MACE-MPA-0 (machine-learned potential) gives Zr6C2N (P-31m) (remark: without LO-TO splitting) a highest-frequency Γ mode without LO–TO splitting of 509 cm-1.
DFT (PBEsol) gives BaCdCu2P2 (barium cadmium copper phosphide) (P-3m1) a formation energy of -0.43 eV atom⁻¹.
SOGGA11 gives CaRuAl2 (P4/mmm) a formation energy of -0.41 eV atom⁻¹.
DFT (PBEsol) predicts that Ag2HgGeS3Te (Cm) (+3% (001) biaxial strain, out-of-plane dimension fixed) has a strain energy Es of 13.51 meV per atom and an average of the two in-plane principal stresses (tension taken as positive) of 2.848 GPa.
r2SCAN meta-GGA gives ceria (CeO2) (Fm-3m) (-3% biaxial strain in the (110) plane) a volume of 13.0 Å3/atom. In experiments on unstrained CeO2 (Fm-3m), the volume is 13.18 Å³/atom (298 K, diffraction).
PET-OMAD-S (machine-learned potential) predicts that RbKCd2P2 (rubidium potassium cadmium phosphide) (P-3m1) has a lowest ω_opt(Γ) (< 0 if imaginary) of 45.60 cm-1.
DFT (PBEsol) predicts that intermetallic RhAg2 (I4/mmm) (remark: without LO-TO splitting) has a highest-frequency Γ mode without LO–TO splitting of 192 cm-1.
r2SCAN meta-GGA gives CdInGaSe2Te2 (C2) (-2.4% uniaxial strain along [001]) a lowest ω_opt(Γ) (< 0 if imaginary) of 48.92 cm-1, a mean high-frequency relative permittivity of 7.434 and an orientationally averaged refractive index in the long-wavelength limit of 2.727.
r²SCAN+D3(BJ) gives orthorhombic black phosphorus a lattice constant a of 3.295 Å, a b-axis lattice constant of 10.62 Å, a c-axis lattice parameter of 4.443 Å, a mass per unit volume of 2.647 g/cm³, an average nearest-neighbour interatomic distance of 2.208 Å and a mean P–neighbor distance (3 nearest neighbors) of 2.220 Å. Experimentally, it has a = 3.313, b = 4.374, c = 10.47 Å (orthorhombic black phosphorus, on the paper's own axes) and a density of 2.69 g/cm³ (black, orthorhombic, 295 K).
revTPSS gives Cd2Pb2AsP2Sb (C2) (remark: doubtful: it includes the strain energy of another functional's geometry) a formation energy of 0.18 eV atom⁻¹.
r2SCAN meta-GGA gives Al6P2AsSb3 (P3m1) (remark: without LO-TO splitting) a highest-frequency Γ mode without LO–TO splitting of 439 cm-1.
SG4 predicts that Cu2ZrAs2 (P-3m1) has a formation energy of -0.51 eV atom⁻¹.
vdW-DF-C09 predicts that strontium stannate (SrSnO3) (Imma) has a formation energy of -2.58 eV atom⁻¹.
DFT (PBEsol) predicts that Ca3InO (calcium indium oxide) (Pm-3m) has a calculated E_gap of 0.00 eV.
DFT-LDA predicts that RbZn4P2As (P4/mmm) (remark: doubtful: the gap is so narrow that the bands may be crossed or inverted) has a calculated E_gap of 0.02 eV.
DFT (PBEsol) gives CsNdSe2 (cesium neodymium selenide) (R-3m) a formation energy of -1.68 eV atom⁻¹.
DFT (PBEsol) predicts that intermetallic LaCuZn2Al (Imm2) has a calculated E_gap of 0.00 eV.
rVV10 predicts that ordered HfS0.25Se1.75 (P3m1) has a formation energy of -1.33 eV atom⁻¹.
DFT (PBEsol) predicts that LiRuF6 (lithium ruthenium fluoride) (R-3) (remark: without LO-TO splitting) has a highest-frequency Γ mode without LO–TO splitting of 654 cm-1.
HSE06 hybrid DFT predicts that CaHfN2 (calcium hafnium nitride) (I4_1/amd) has a calculated E_gap of 1.08 eV.
DFT (PBEsol) predicts that intermetallic Zr5TaIr2 (P-4m2) has a volume of 18.7 Å3/atom.
HSE06 hybrid DFT predicts that KBaBO3 (C2/m) (remark: doubtful: it includes the strain energy of another functional's geometry) has a formation energy of -2.54 eV atom⁻¹.
SCAN+rVV10 predicts that bismoclite (bismuth oxychloride) has a formation energy of -1.37 eV atom⁻¹. As measured, it has a formation enthalpy of -365.3 kJ/mol (E0_1 type, 298 K).
DD-RSH-CAM gives Se2Te (C2) a calculated E_gap of 1.57 eV.
SevenNet-0 (machine-learned potential) predicts that BaSnS3 (R-3c) has a volume of 26.1 Å3/atom.
r2SCAN meta-GGA gives VRe2 (I4/mmm) a mass per unit volume of 16.60 g/cm³, an average nearest-neighbour interatomic distance of 2.610 Å, a lattice constant a of 3.040 Å, a c-axis lattice parameter of 9.164 Å and an avg. NN distance at the Re site (8 neighbors) of 2.651 Å.
DD-r²SCANH gives CdZn3S3Te (P3m1) (-0.75% uniaxial strain along [1-100]) a calculated minimum direct energy gap of 1.515 eV.
DFT-LDA gives AuBiOTe (Cmme) (pressure: 1.5 GPa) a near-Fermi-level density of states (DOS, window half-width ≈ 0.2 eV) of 0.030 states/eV per atom.
r2SCAN meta-GGA predicts that LaZrGe (P4/nmm) has a formation energy of -0.73 eV atom⁻¹.
DFT (PBEsol) predicts that MgScRuCu (F-43m) has a lowest ω_opt(Γ) (< 0 if imaginary) of 130.4 cm-1, an e-ph coupling constant of 0.105 and a mean free path le of conduction electrons at room temperature of 20.15 nm.
RPA@r²SCAN predicts that CsRbSe (F-43m) has a formation energy of -1.27 eV atom⁻¹.
HSE06 hybrid DFT gives KIBr2 (P6_3/mmc) a CBM effective mass of 0.67 m_e.